Calculated properties

HSE06 gives RbBO₂ (rubidium metaborate) (space group R3̄c) a calculated E_g^dir of 5.57 eV. HSE06 predicts that Mn2O3 (space group Pbca) has a calculated E_g^dir of 2.26 eV. Experiment gives Mn2O3 (ζ, perovskite, P-1) a band gap of 0.45 eV (direct). HSE06 gives monoclinic copper germanium sulfide (geometry optimized with r2SCAN) a calculated E_g^dir of 1.20 eV. Experimentally, it has a band gap of 1.59 eV (exciton photoluminescence). an optimally tuned hybrid with spin-orbit coupling predicts that ZnSc2S4 (space group Fd-3m) (on the r2SCAN structure) has a calculated E_g^dir of 1.97 eV. When it is measured, the band gap is 2.1 eV (powder, 300 K, optical). QSGW with the vertex gives cubic KTO (geometry optimized with r2SCAN) a calculated E_g^dir of 5.29 eV. Measurements on it find a smallest direct gap of 4.35 eV (single crystal, spectroscopic ellipsometry). BEEF-vdW gives Na₂Zn₃(SeO₃)₄ (space group C2/c) a calculated E_g^dir of 3.72 eV. r²SCANh gives Na2ZnSn2S6 (space group Fdd2) a calculated E_g^dir of 2.86 eV. As measured, Na2ZnSn2S6 (Fdd2) has a band gap of 2.71 eV (orthorhombic). optB86b-vdW gives K3B6O10Br (space group R3m) a calculated E_g^dir of 5.21 eV. optB86b-vdW gives BaAg₂SnS₄ (space group I222) a calculated E_g^dir of 0.79 eV. mTASK gives Cs2HgSn3Se8 (space group P212121) (on the r2SCAN+rVV10 structure) a calculated E_g^dir of 2.17 eV. When Cs2HgSn3Se8 (P212121) is measured, the band gap is 1.96 eV (orthorhombic). PBEsol-1/2 predicts that monoclinic indium tantalate (geometry optimized with r2SCAN) has a calculated E_g^dir of 5.71 eV. SCAN predicts that La₃LuSe₆ (space group Pnnm) has a calculated E_g^dir of 0.75 eV. When La3LuSe6 (Pnnm) is measured, the band gap is 1.26 eV (powder, diffuse reflectance). HSE06 predicts that antifluorite potassium selenide (space group Fm3̄m) has a calculated E_g^dir of 3.09 eV. HSEsol predicts that α-copper(I) azide has a calculated E_g^dir of 3.05 eV. Experiment gives CuN3 (I41/a) a band gap of 4.17 eV. r²SCAN0 gives LaCuOSe (lanthanum copper oxyselenide) (space group P4/nmm) a calculated E_g^dir of 3.74 eV. Experimentally, it has a band gap of 2.8 eV (ZrCuSiAs type). HISS gives rock-salt CsF (space group Fm-3m) (on the r2SCAN structure) a calculated E_g^dir of 8.37 eV.